Simulation summary

At the DFT-LDA level, a neutral Y vacancy (12-fold site) in Y5Zn2Bi [I4/mcm] (32-atom cell) shows an electronic density of states near the Fermi level (within about 0.4 eV) of 0.999 states/eV per atom.
At the r2SCAN meta-GGA level, a neutral Cu-on-Pd antisite (8-fold site) in Pd3AgCu2 [P4/mmm] (24-atom cell) shows an electronic density of states near the Fermi level (within about 0.4 eV) of 0.653 states/eV per atom.
At the HSE06 hybrid DFT level, Hf3ZrN [Pm-3m] shows a calculated band gap of 0.00 eV.
According to rVV10, a sheet of SnSe2 [R-3m] (1 layer) has a calculated band gap of 0.64 eV. When bulk SnSe2 (P-3m1) is measured, the band gap is 1.23 eV (piezoreflectance and absorption).
According to GGA-PBEsol, the InSn₄Sr(010) surface [Immm] (t_film = 7.0 Å) has an average nearest-neighbor distance of 3.036 Å, a film thickness (nucleus to nucleus) of 6.372 Å and a closest atom–atom distance of 2.944 Å.
According to r2SCAN meta-GGA, GaSe₂Y [R3̄m] has a V/N of 26.5 Å3/atom.
According to r2SCAN meta-GGA, tin incorporated on the indium sublattice (Sn_In) in B1 indium(III) arsenide (1 in every 16 substituted) (remark: doubtful) has a substitution energy E_sub of 0.04 eV.
According to GGA-PBEsol, iron incorporated on the tungsten sublattice (Fe_W) (next to 4 Mo and 4 W) in Mo₂TaW₃ [P4/mmm] (1 in every 12 substituted) has an electronic density of states near the Fermi level (within about 0.4 eV) of 0.541 states/eV per atom, a spin polarisation near the Fermi level of 10.53 %, a M_tot per cell of 1.984 Bohr magnetons and a maximum spin magnetic moment on a single atom of 2.055 Bohr magnetons.
At the GGA-PBEsol level, F substituting for O in a sheet of Pb2CdO2I2 (1 in 10) shows a work function of 3.00 eV.
At the r2SCAN meta-GGA level, Si substituting for Pd in B2 PdAl [Pm-3m] (1 in 16) shows a unit-cell parameter a of 3.054 Å, a ⟨d⟩ from the doped site to its 8 NNs of 2.694 Å and a ΔV/V (per-atom volumes) of 0.250 %.
According to r2SCAN meta-GGA, a neutral missing niobium atom (V_Nb) in aluminium niobate [C2/c] (24 atoms per supercell) has an average outward movement of the atoms coordinating the defect site of 0.218 Å and a largest displacement of a host atom of 0.378 Å.
According to rSCAN, CaMgO₈S₂ [P3̄m1] (remark: doubtful: it includes the strain energy of another functional's geometry) has a formation energy per atom of -2.22 eV per atom.
At the B1WC level, Te substituting for Ge in GeSe2 [I-42d] (1 in 16) shows a calculated widest band gap in the vicinity of the Fermi level of 2.034 eV and a calculated energy separation between the highest filled and lowest empty states of 2.034 eV. Experimentally, undoped GeSe2 (amorphous) has an optical gap of 2.2 eV (optical absorption).
According to HSE06 hybrid DFT, Bi substituting for V in LuVO4 [C2/c] (1 in 4) (remark: doubtful: it includes the strain energy of another functional's geometry) has a substitution energy E_sub of 6.99 eV.
At the GGA-PBEsol level, Al₇Au₆Ca₄GaIn₂ [I4̄2m] shows an electronic density of states near the Fermi level (within about 0.4 eV) of 0.404 states/eV per atom and an energy relative to the composition-weighted average of Ca₂Au₃InGa₄ and Ca₂Au₃InAl₄ in their P4̄m2 forms of 7.000 meV/atom.
At the r2SCAN meta-GGA level, palladium incorporated on the silver sublattice (Pd_Ag) in Ag₂Ge₄La₃Rh₂ [Immm] (1 in every 6 substituted) shows a unit-cell parameter a of 4.207 Å, a b-axis lattice constant of 4.357 Å, a length of lattice vector c of 25.72 Å, a ⟨d⟩ from the doped site to its 3 NNs of 2.509 Å and a ΔV/V (per-atom volumes) of -0.598 %.
According to MS-PBEl, neutral nitrogen at an interstitial site (Nᵢ) in CGeY₃ [Cmcm] (30-atom supercell, elemental reference states) (remark: doubtful: it includes the strain energy of another functional's geometry) has a defect formation enthalpy ΔH_f of -2.03 eV.
At the HSE06 hybrid DFT level, yttrium incorporated on the lutetium sublattice (Y_Lu) in B₂Co₃Lu [P6/mmm] (1 in every 6 substituted) shows a substitution energy E_sub of 0.16 eV.
At the GGA-PBEsol level, the Al₂Cu₂Pt(112̄0) surface [P3m1] (t_film = 6.1 Å) shows a surface energy γ of 1.49 J m⁻².
According to r2SCAN meta-GGA, Cr₂V [Cmcm] has a V/N of 11.8 Å3/atom.
At the HSE06 hybrid DFT level, the AuCuPt₂(101̄0) surface [R3̄m] (t_film = 8.0 Å) (remark: doubtful) shows a work function of 5.29 eV.
According to HSE06 hybrid DFT, the Ag₂O₂Pd(110) surface [C2/m] (t_film = 8.5 Å) has a surface energy γ of 1.26 J m⁻².
According to r2SCAN meta-GGA, oP10-chromium tetraboride has a formation energy per atom of -0.27 eV per atom.
At the PET-OMat-S (machine-learned potential) level, the ordered Ga₀.₄Al₀.₆(101̄1) surface [R3̄m] (t_film = 7.5 Å) shows a surface energy γ of 0.61 J m⁻².